Computed values

We ran PBE+D3 on RhAs3 (Im-3) and found that its cell parameter a is 8.473 angstrom. In experiments on RhAs3 (Im-3), a = 8.451 Å (skutterudite, 298 K).
When orthorhombic chromium(II) chloride (CrCl$_2$) (Pnnm) is calculated with vdW-DF-cx, the cell parameter a is 5.881 angstrom, the b-axis length is 6.547 angstrom and the unit cell dimension c is 3.388 angstrom. Experiment gives it a = 5.957, b = 6.621, c = 3.48 Å (diffraction, on the paper's own axes).
We ran DFT-r2SCAN on monoclinic germanium phosphide and found that its cell parameter a is 16.347 angstrom, its b-axis length is 3.632 angstrom, its unit cell dimension c is 9.615 angstrom and its angle between the a and c axes is 106.75 °. Experiment gives GeP (C2/m) a = 15.195, b = 3.634, c = 9.194 Å (single crystal, single-crystal X-ray diffraction, on the paper's own axes).
We ran B3LYP on NiAs-type nickel(II) sulfide and found that its cell parameter a is 3.540 angstrom and its unit cell dimension c is 5.615 angstrom. As measured, it has a = 3.42, c = 5.3 Å (β, B8).